Within HSE12, 4H-tin diselenide is found to have a theoretical direct gap E_g,dir of 1.608 eV. In the lab, SnSe2 (CdI2 type, P-3m1) shows a smallest direct gap of 1.62 eV (single crystal, 300 K, forbidden direct transitions, optical absorption edge).
Within rVV10, H4SnNCl3 [R3] (at 1.5 GPa) is found to have a theoretical direct gap E_g,dir of 1.637 eV.
Within HSE, SnZrCl6 [R-3] (-0.8% uniaxial strain along [0001]) is found to have a theoretical direct gap E_g,dir of 3.353 eV, a strain-induced change in total energy of 0.115 meV atom⁻¹ and a longitudinal stress in uniaxial tension (+) or compression (−) of -0.170 GPa.
Within LDA, ordered In0.2Al0.8Sb [I-4m2] (-0.8% biaxial strain in the (001) plane) is found to have a theoretical direct gap E_g,dir of 1.047 eV.
Within DD-r²SCANH, CaMg2PAs [P3m1] is found to have a theoretical direct gap E_g,dir of 3.224 eV.
GaAl2N3 [P-3m1] was studied in mTASK, where its theoretical direct gap E_g,dir equals 5.952 eV. In the lab, GaAl2N3 (alloy, P63mc) shows a band gap of 4.87 eV (film, optical transmittance and reflectance).
Ca2MgSe3 [P-3m1] was studied in GGA-PBEsol, where its theoretical direct gap E_g,dir equals 2.703 eV.
Within evGW0@PBEsol, zinc-blende ZnSe [F-43m] is found to have a theoretical direct gap E_g,dir of 2.524 eV. Experimentally, it has a band gap of 2.82 eV.
GaBNAs [P-6m2] was studied in LDA (VWN), where its theoretical direct gap E_g,dir equals 0.391 eV.
Within HSE12, ordered Mg0.25Cd0.75O [P-43m] is found to have a theoretical direct gap E_g,dir of 2.265 eV.
Within HSE, AgBO2 [C2/m] is found to have a theoretical direct gap E_g,dir of 3.340 eV and a m_h* (harmonic average over directions) of 1.963 mₑ.
Within HSE06+D3(BJ), ordered In2Se2.5S0.5 [Cm] is found to have a theoretical direct gap E_g,dir of 1.248 eV.
Within HISS, ScTiNO2 [I2_12_12_1] is found to have a theoretical direct gap E_g,dir of 3.552 eV and a m_h* (harmonic average over directions) of 0.796 mₑ.
Mg2Zn2STe2Se [Pm] (on the lattice of Cd2Zn2STe2Se) was studied in TPSSh, where its theoretical direct gap E_g,dir equals 1.673 eV.
LiBiS2 [R-3m] was studied in r²SCAN+D4, where its theoretical direct gap E_g,dir equals 1.741 eV.
Li2LuBiTe4 [P2/m] was studied in GGA-PBEsol, where its theoretical direct gap E_g,dir equals 1.374 eV.